CoFe (Amm2), (100)-plane biaxial strain: -2.4%
functional: DFT (PBEsol)
longest distance from Co to its first shell of neighbours: 2.430 Å
strain normal to the (100) plane: 1.751 %

silicon disulfide (P2₁/c)
functional: PBE+D3(BJ)
volume: 22.3 Å³ per atom
measured: SiS2 (I-42d): volume 21.34 Å³/atom (diffraction)

ordered Mg₀.₅Zn₀.₅O (Cm), (010)-plane biaxial strain: +1%
functional: DFT (PBEsol)
energy relative to the unstrained cell: 1.186 meV/atom
mean in-plane stress, positive in tension: 1.775 GPa

Sc₂GaN₃ (Immm)
functional: DFT (PBEsol)
calculated smallest direct gap: 1.654 eV

SrCu₂S₂ (I4/mmm), using the BaCu₂S₂ cell parameters
functional: PET-OMat-S (machine-learned potential)
elastic constant C44: 7.10 GPa
Poisson's ratio (Hill average): 0.355

WVN₂ (Pmm2)
functional: PET-OMAD-S (machine-learned potential)
lowest optical phonon at the zone centre (negative if imaginary): 200.3 cm⁻¹

Mo (Im-3m), at 4.5 GPa
functional: PET-OMat-S (machine-learned potential)
volume: 15.5 Å³ per atom
measured: Mo (Im-3m) at ambient pressure: volume 15.57 Å³/atom (diffraction)

AuCu3-type LaTl₃
functional: WC
volume: 27.5 Å³ per atom

tungsten (Fm3̄m)
functional: DFT-LDA
density of states within about 0.2 eV of the Fermi level: 1.308 states/eV per atom
mean Fermi velocity: 4.709 10⁵ m/s

LaYCuS₄ (I4mm), at a pressure of 5 GPa
functional: DFT-LDA
calculated band gap: 0.00 eV

TaMo3S5Te3 (Pm), -1.2% biaxial strain in the (001) plane
functional: PBE+D3(BJ)
volume: 19.7 Å³ per atom

ordered Ga₁.₅Al₀.₅O₃ (Cm)
functional: PBEsol+D3
hole mass (harmonic mean over directions): 3.323 m_e